LiSr2AgSb2 in P-6m2 by r2SCAN+rVV10, averaged at 300 K -> average effective mass of holes 0.207 m₀
BS in Pnnm by r2SCAN+rVV10, averaged at 300 K -> average effective mass of holes 0.60 m₀ [experiment: BS (R-3m): hole mass 0.93 m_e (in the basal plane, 295 K, micro-ARPES)]
K3AuSn4 in Pmmn by r2SCAN+rVV10, averaged at 300 K -> average effective mass of holes 0.48 m₀
Rb2AgInBr6 in Fm-3m by r2SCAN+rVV10, averaged at 300 K -> average effective mass of holes 0.62 m₀
Cd2BeO3 in Cmc21 by a calculation of effective masses (r2SCAN on HSE06's structure, without spin-orbit coupling) -> average effective mass of holes 1.62 m₀, conduction-band density of states effective mass 0.26 m₀, electron effective mass in the lightest direction 0.25 m₀, largest principal value of the conduction-band effective mass tensor 0.31 m₀, interband spacing to the next-higher band at the electron band edge 4.01 eV, density of states effective mass of holes m_dh 3.81 m₀
Tl3TaS4 in I-43m by r2SCAN, averaged at 300 K -> average effective mass of holes 1.19 m₀
SrMg4Sb2Te2 in R-3m by r2SCAN, averaged at 300 K -> average effective mass of holes 0.99 m₀
KSnSb in P63mc by a calculation of effective masses (r2SCAN on HSE06's structure, without spin-orbit coupling) -> average effective mass of holes 0.354 m₀, conduction-band density of states effective mass 0.218 m₀, electron effective mass in the lightest direction 0.151 m₀, largest principal value of the conduction-band effective mass tensor 0.306 m₀, interband spacing to the next-higher band at the electron band edge 0.53 eV, density of states effective mass of holes m_dh 1.008 m₀
Au2SO4 in Ccce by r2SCAN+D4, averaged at 300 K -> average effective mass of holes 0.63 m₀
GaSe in P-3m1 by a calculation of effective masses (r2SCAN on HSE06+D3's structure, without spin-orbit coupling) -> average effective mass of holes 0.31 m₀, effective hole mass m_h* along the direction of smallest mass 0.13 m₀, highest hole effective mass in any crystal direction 1.16 m₀, density of states effective mass of holes m_dh 0.53 m₀, energy separation to the next band at the valence band maximum 1.59 eV, smallest energy separation to the next band among states near the valence band maximum 1.49 eV [experiment: GaSe (phase not stated): hole mass 0.5 m_e (density-of-states, approximate value, p-type, Hall constant)]
Lu2GeS4 in C2/m by r2SCAN+rVV10, averaged at 300 K -> average effective mass of holes 1.17 m₀
MgNH in P4/nmm by r2SCAN, averaged at 300 K -> average effective mass of holes 1.83 m₀
SrMg2Sb2 in P-3m1 by r2SCAN, averaged at 300 K -> average effective mass of holes 0.50 m₀
Cd3In2Te6 in R3 by r2SCAN, averaged at 300 K -> average effective mass of holes 1.143 m₀
Mg6SbPN2 in P4/mmm by a calculation of effective masses (r2SCAN on HSE06's structure, without spin-orbit coupling) -> average effective mass of holes 0.29 m₀, conduction-band density of states effective mass 0.75 m₀, electron effective mass in the lightest direction 0.29 m₀, largest principal value of the conduction-band effective mass tensor 0.30 m₀, interband spacing to the next-higher band at the electron band edge 0.02 eV, density of states effective mass of holes m_dh 0.45 m₀
Si12O23 in C2 by r2SCAN, averaged at 300 K -> average effective mass of holes 0.95 m₀
1T-ZrS2 by r2SCAN+D4, averaged at 300 K -> average effective mass of holes 0.87 m₀
KTl4Se2I in I4/mcm by r2SCAN+rVV10, averaged at 300 K -> average effective mass of holes 0.26 m₀
Pd3P2S8 in P-3m1 by a calculation of effective masses (r2SCAN on HSE06's structure, without spin-orbit coupling) -> average effective mass of holes 2.50 m₀, conduction-band density of states effective mass 1.54 m₀, electron effective mass in the lightest direction 0.96 m₀, largest principal value of the conduction-band effective mass tensor 1.06 m₀, interband spacing to the next-higher band at the electron band edge 0.51 eV, density of states effective mass of holes m_dh 5.32 m₀
Mg3P2 in P-3m1 by r2SCAN, averaged at 300 K -> average effective mass of holes 0.43 m₀
CuSi2P3 in Cc by r2SCAN+rVV10, averaged at 300 K -> average effective mass of holes 0.54 m₀
Tl2CaO2 in R-3m by r2SCAN, averaged at 300 K -> average effective mass of holes 0.90 m₀
Ag2Se in P4/nmm by a calculation of effective masses (r2SCAN on HSE06's structure, without spin-orbit coupling) -> average effective mass of holes 0.66 m₀, conduction-band density of states effective mass 0.31 m₀, electron effective mass in the lightest direction 0.18 m₀, largest principal value of the conduction-band effective mass tensor 1.07 m₀, interband spacing to the next-higher band at the electron band edge 0.68 eV, density of states effective mass of holes m_dh 1.12 m₀ [experiment: Ag2Se (P212121): hole mass 0.54 m_e, electron mass 0.1 m_e (in equilibrium with selenium)]
GeIBr in P3m1 by r2SCAN+rVV10, averaged at 300 K -> average effective mass of holes 1.27 m₀
Ac2PtO2 in I4/mmm by a calculation of effective masses (r2SCAN on HSE06's structure, without spin-orbit coupling) -> average effective mass of holes 0.95 m₀, conduction-band density of states effective mass 0.73 m₀, electron effective mass in the lightest direction 0.41 m₀, largest principal value of the conduction-band effective mass tensor 0.90 m₀, interband spacing to the next-higher band at the electron band edge 2.68 eV, density of states effective mass of holes m_dh 5.23 m₀
Ba4HfSn3O12 in Im-3m by r2SCAN, averaged at 300 K -> average effective mass of holes 2.01 m₀
alpha-Li3BN2 by r2SCAN, averaged at 300 K -> average effective mass of holes 1.49 m₀
Cs2AgPBr6 in Fm-3m by r2SCAN+rVV10, averaged at 300 K -> average effective mass of holes 0.35 m₀
SbSBr in Pnma by r2SCAN, averaged at 300 K -> average effective mass of holes 1.04 m₀
K2CdSn in Cmcm by r2SCAN+rVV10, averaged at 300 K -> average effective mass of holes 0.76 m₀
TlAu3S2 in P-3m1 by r2SCAN+rVV10, averaged at 300 K -> average effective mass of holes 0.62 m₀
AgCu2NbSe4 in P-42m by r2SCAN, averaged at 300 K -> average effective mass of holes 0.82 m₀